| Crystal | Space group | System | measured | Functional | Remark | Computed smallest direct gap [eV] |
|---|---|---|---|---|---|---|
| BaB2SnO6 | R-3 | on the lattice of SrB2SnO6 | - | r²SCAN | - | 5.350 |
| rhombohedral Al4C3 | R-3m | +1.5% biaxial strain in the (0001) plane | - | GGA-PBEsol | - | 1.889 |
| Mo₄S₅SeTe₂ | #8 | - | - | PBE0@PBE | - | 1.911 |
| As₂S₃Sb₂Te₃ | - | two-dimensional (2D) nanosheet | - | HSEsol | - | 0.598 |
| Pb5SeTe4 | R-3m | - | - | HSE | - | 1.003 |
| GaInN₂ | #160 | - | In0.5Ga0.5N (alloy, wurtzite, P63mc): band gap = 1.75 eV (film, 295 K, optical absorption) | PBE+D3(BJ) | doubtful: the gap is so narrow that the bands may be crossed or inverted | 0.118 |
| bismuth oxide | #227 | - | Bi2O3 (β, tetragonal, P-421c): band gap = 2.58 eV | rev-vdW-DF2 | - | 2.465 |
| CdO₂Sn | #99 | at the lattice parameters of MgSnO₂ | - | DFT-LDA | - | 0.858 |
| beta-tin nitride | - | - | Sn3N4 (γ, spinel, Fd-3m): band gap = 1.55 eV | HSE06@PBE | - | 1.315 |
| α-PbO2-type germanium dioxide | - | - | GeO2 (rutile, P42/mnm): band gap = 4.6 eV (single crystal, spectroscopic ellipsometry) | GGA-PBE | - | 1.721 |
| KNbO3 | Amm2 | -1% uniaxial strain along [100] | - | GW (G0W0@LDA) | - | 4.829 |
| orthorhombic barium titanate | - | at 2.5 gigapascals | BaTiO3 (tetragonal, P4mm) at ambient pressure: smallest direct gap = 3.13 eV (single crystal, 298 K, from k^2 extrapolation, optical absorption edge) | HSE | - | 3.634 |
| MoS₄W | #6 | - | MoS4W (alloy, P63/mmc): smallest direct gap = 1.92 eV (80 K, reflectance) | HSE | - | 2.140 |
| CdTe₃Zn₂ | #156 | +1% uniaxial strain parallel to [11̄00] | - | HSE06@PBE | - | 1.435 |
| AlN₂Y | #156 | - | - | PBE0 | - | 4.325 |
| β-K2CO3 | C2/c | - | - | r²SCAN+rVV10 | - | 4.524 |
| GaInO₃ | #155 | -2.25% isotropic strain within the (0001) plane | unstrained GaInO3 (β-Ga2O3 type, C2/m): band gap = 3.3 eV (approximate) | PBE+D3(BJ) | - | 1.620 |
| lead zirconate | #38 | - | - | HSE | - | 3.984 |
| BiSeTeTl | #12 | - | - | HSE | - | 0.701 |
| GaN₃Sc₂ | #139 | -3.6% uniaxial strain parallel to [001] | - | r²SCAN | - | 0.874 |
| tetragonal lead titanate | #99 | - | - | r²SCANh | - | 3.381 |
| gallium(II) sulfide | - | two-dimensional (2D) nanosheet, +1.5% in-plane uniaxial strain perpendicular to the shortest lattice vector | - | LDA (VWN) | - | 2.122 |
| LuO₇Si₂Y | #5 | -0.8% uniaxial strain parallel to [001] | - | GGA-PBEsol | - | 4.683 |
| In2AlN3 | Cmc21 | -3% uniaxial strain along [010], other dimensions held | - | GGA-PBEsol | - | 0.992 |